With r²SCAN0, we obtain for C15 CaAl2 (space group Fd-3m) a unit-cell parameter a of 7.997 Å. Measurements on it find a = 8.038 Å (Cu2Mg type). Calculations on orpiment (As2S3) (space group P21/c) with r2SCAN yield a unit-cell parameter a of 4.476 Å, a b of 10.074 Å, a c lattice constant of 12.212 Å and a lattice angle β of 111.04 °. Measurements on it find a = 4.22, b = 9.57, c = 11.46 Å (monoclinic layered orpiment, powder XRD, on the paper's own axes). With r²SCANh, we obtain for CaWO4 (space group I41/a) a computed minimum vertical gap between the valence and conduction bands of 5.53 eV. Calculations on B11 TiAu (space group P4/nmm) with SCAN yield an E_form of -0.62 eV per atom.